Computed values

r2SCAN predicts that tetragonal GaInZr6 (space group P4/mmm) has an orbital-resolved DOS at E_F for Zr 4d (eV⁻¹ per Zr atom) of 0.75, an orbital-resolved DOS at E_F for In 5s (eV⁻¹ per In atom) of 0.013, an orbital-resolved DOS at E_F for In 5p (eV⁻¹ per In atom) of 0.22, an orbital-resolved DOS at E_F for Ga 4s (eV⁻¹ per Ga atom) of 0.017 and an orbital-resolved DOS at E_F for Ga 4p (eV⁻¹ per Ga atom) of 0.20.
r2SCAN shifted to the HSE06 gap predicts that monoclinic Li3In2P3O12 has a refractive index extrapolated to infinite wavelength of 1.63, a clamped-ion dielectric permittivity ε(∞) of 2.66, an optical constant n at 589 nm of 1.64, a long-wavelength Δn of 0.012, a birefringence Δn at 589 nm of 0.012 and an Abbe's number of 68.
r2SCAN shifted to the HSE06 gap gives rhombohedral WHo6O12 (space group R-3) a refractive index extrapolated to infinite wavelength of 2.02, a clamped-ion dielectric permittivity ε(∞) of 4.08, an optical constant n at 589 nm of 2.06, a long-wavelength Δn of 0.040, a birefringence Δn at 589 nm of 0.042 and an Abbe's number of 32.
r2SCAN gives Co2Si-type Fe2P a bulk modulus of 212 GPa. In the lab, Fe2P (P-62m) shows a bulk modulus of 165 GPa (powder).